{"formula": "C11b AlCr2", "sg": "I4/mmm", "case": "uniaxially strained by +2% along [100], zero transverse strain", "xc": "GGA-PBEsol", "theoretical band gap [eV]": 0.00}
{"formula": "hexagonal CdHfIn2O6", "sg": "P-6m2", "xc": "mBEEF", "theoretical band gap [eV]": 0.00}
{"formula": "rhombohedral Hf2PtSe6", "sg": "R-3", "xc": "PBEsol0", "theoretical band gap [eV]": 1.95}
{"formula": "monoclinic C12Cl8N4O2", "sg": "C2/m", "xc": "LDA", "theoretical band gap [eV]": 0.94}
{"formula": "TiSe2", "sg": "R-3m", "case": "+0.8% biaxial strain in the (0001) plane", "observed": "unstrained TiSe2 (1T, normal state (1x1x1), P-3m1): band gap = 0.08 eV (300 K, ARPES)", "xc": "rev-vdW-DF2", "theoretical band gap [eV]": 0.00}
{"formula": "rhombohedral As4C5", "sg": "R3c", "xc": "MN12-SX", "theoretical band gap [eV]": 2.74}
{"formula": "triclinic C4H4Br2", "sg": "P-1", "xc": "evGW0@r2SCAN", "theoretical band gap [eV]": 5.55}
{"formula": "hexagonal NiPSbZr2", "sg": "P6_3/mmc", "case": "ε_biax = +3.6% in the (0001) plane", "xc": "PBEsol+DMFT", "theoretical band gap [eV]": 0.00}
{"formula": "hexagonal NiO3Sr", "sg": "P6_3/mmc", "case": "+1.5% [1-100] uniaxial strain", "xc": "r²SCAN", "theoretical band gap [eV]": 1.67}
{"formula": "Mn3As", "sg": "P6322", "xc": "HSE", "remark": "not the ground state", "theoretical band gap [eV]": 0.00}
{"formula": "tetragonal Al5As2PSb2", "sg": "I-4m2", "xc": "HSE", "theoretical band gap [eV]": 1.52}
{"formula": "Ba2BiTaO6", "sg": "C2/m", "case": "-0.75% uniaxial strain along [001]", "observed": "Ba2BiTaO6 (R-3): band gap = 3.2 eV (film, 40 nm, optical absorption)", "xc": "HSE", "theoretical band gap [eV]": 3.56}
{"formula": "PdCuIn", "sg": "P-6m2", "case": "on the lattice of AgCuIn", "xc": "r2SCAN+rVV10", "theoretical band gap [eV]": 0.00}
{"formula": "tetragonal Fe2NNiPt", "sg": "P4/mmm", "case": "under 10 GPa", "xc": "TM", "theoretical band gap [eV]": 0.00}
{"formula": "tetragonal O6RuTaTi", "sg": "P4_2nm", "case": "ε_biax = -0.5% in the (001) plane", "xc": "HSE", "theoretical band gap [eV]": 1.70}
{"formula": "Cd3Pb2Se5", "sg": "Imm2", "xc": "GGA-PBEsol", "theoretical band gap [eV]": 1.17}
{"formula": "SnPo", "sg": "F-43m", "xc": "GGA-PBEsol", "theoretical band gap [eV]": 0.00}
{"formula": "tetragonal CuNi5Zn2", "sg": "I4/mmm", "xc": "PBEsol+DMFT", "theoretical band gap [eV]": 0.00}
{"formula": "AgCu4Sn", "sg": "F-43m", "xc": "HSE12s", "theoretical band gap [eV]": 0.00}
{"formula": "L10 MnPt", "case": "+3% biaxial strain parallel to (100), zero out-of-plane strain", "observed": "unstrained MnPt (P4/mmm): band gap = 0 eV (metallic, no gap)", "xc": "HSE03", "theoretical band gap [eV]": 0.00}
{"formula": "tetragonal FeNiPt2", "sg": "P4/mmm", "case": "+4.5% shear deformation between [110] and [001]", "xc": "HSE", "theoretical band gap [eV]": 0.00}
{"formula": "rhombohedral AlCrGaInO6", "sg": "R3", "case": "uud state", "xc": "SOGGA", "theoretical band gap [eV]": 1.27}
{"formula": "cubic Ag3O4P", "xc": "sX-LDA", "theoretical band gap [eV]": 1.85}
{"formula": "rhombohedral Bi2Ga4InP3", "sg": "R3m", "xc": "GGA-PBEsol", "theoretical band gap [eV]": 0.00}